- TiNbO4 (space group Cmmm): DFT (PBE) average volume per atom 11.4 A^3/atom
- rhombohedral Hg2PI (space group R3m), sheet, 3-layer slab: vdW-DF-cx calculated bandgap energy 0.00 eV
- triclinic Si4O7N (space group P1), two dopants in close proximity: DFT (PBE) shortest N–N distance 2.594 Å
- rutile titanium dioxide, chlorine-for-oxygen substitution (Cl_O), 1 in every 16 substituted: DFT (PBE) (remark: doubtful) net μ_spin per cell 0.398 μ_B, highest spin magnetic moment among all atomic sites 0.111 μ_B
- SrAl2Si2, (11-20) film, about 8 Å thick (on the ordered crystal's own axes), with Y for the outermost Sr: DFT (PBE) electron work function 4.02 eV
- orthorhombic Hg3Cd2SeTe4 (100) surface (space group Imm2), film thickness 4.6 Å: DFT (PBE) EA 3.65 eV
- B-Ta2O5 (space group C2/c), N substituting for O (site 1 of 3), 5% N: DFT (PBEsol) calculated maximum gap around the Fermi energy 2.158 eV, calculated gap between the highest occupied and lowest unoccupied levels 0.033 eV; vs experimental value: undoped Ta2O5 (phase not stated): band gap 4.2 eV (300 K)
- hexagonal AlInTi4C2 (space group P-6m2), ε_biaxial = -1.5%, strain plane (0001): DFT (PBEsol) density of electronic states g(E) within roughly 0.4 eV on either side of the Fermi level 0.392 states/eV per atom
- cubic HgNaH3 (space group Pm-3m): DFT (PBEsol) average volume per atom 12.2 A^3/atom
- rhombohedral antimony triselenide (space group R-3m): PBE+D4 average volume per atom 26.2 A^3/atom; vs experimental value: Sb2Se3 (Pnma): volume 27.09 Å³/atom (diffraction)
- trigonal Al2PSb (11-20) surface (space group P3m1), film thickness 12.3 Å: RPBE+D3 ionization potential 4.74 eV
- monoclinic Na3HF2 (001) surface (space group C2/m), film thickness 19.0 Å: HSE06@PBE calculated bandgap energy 4.73 eV
- NbFeB (space group P31m), neutral Fe vacancy, 27-atom cell, from the pure elements: PET-OMat-S (machine-learned potential) formation energy 2.12 eV
- rhombohedral BiSbSeTe2 (space group R3m), sheet, 2-layer slab: PBE+D3 (remark: doubtful) EA 4.43 eV
- D023 HfAl3 (space group I4/mmm): DFT (LDA) density of electronic states g(E) within roughly 0.4 eV on either side of the Fermi level 0.287 states/eV per atom
- Ga2AsSb (space group P3m1), neutral Cu interstitial, 36-atom cell: DFT (r2SCAN) density of electronic states g(E) within roughly 0.4 eV on either side of the Fermi level 0.160 states/eV per atom
- rocksalt lanthanum nitride (space group Fm-3m): MACE-MPA-0 (machine-learned potential) average volume per atom 18.6 A^3/atom; vs experimental value: volume 18.30 Å³/atom (diffraction)
- half-Heusler TiNiSn (space group F-43m), La substituting for Ti, 1 in 8: DFT (PBEsol) (remark: doubtful: the moment doesn't fit the electron count, so bands are partly filled on this k-mesh) net μ_spin per cell 0.622 μ_B, highest spin magnetic moment among all atomic sites 0.058 μ_B
- ScIrAs (space group P-62m), S substituting for As (next to 6 Ir and 3 Sc), 11.1% S: DFT (PBEsol) density of electronic states g(E) within roughly 0.4 eV on either side of the Fermi level 0.439 states/eV per atom
- trigonal Al6CuNi2Pt (space group P3m1), silicon-for-aluminum substitution (Si_Al) (next to 6 Ni), 1 in every 18 substituted: DFT (PBEsol) substitution energy E_sub 0.26 eV
- Al3PAs2 (space group Cc), (010) surface, 6.0 Å film: PET-MAD-S 1.6 (machine-learned potential) γ_surf 0.95 J m⁻²
- rhombohedral GaInSSe (space group R3m): PBE0@PBE calculated bandgap energy 1.67 eV
- trigonal WTaSe4 (space group P-3m1), neutral tantalum vacancy (V_Ta), 36-atom cell, chemical potentials of the pure elements: r2SCAN+D3(BJ) formation energy 4.60 eV
- MnP-type nickel monosilicide (001) surface (space group Pnma), film thickness 8.4 Å: SevenNet-l3i5 (machine-learned potential) γ_surf 1.65 J m⁻²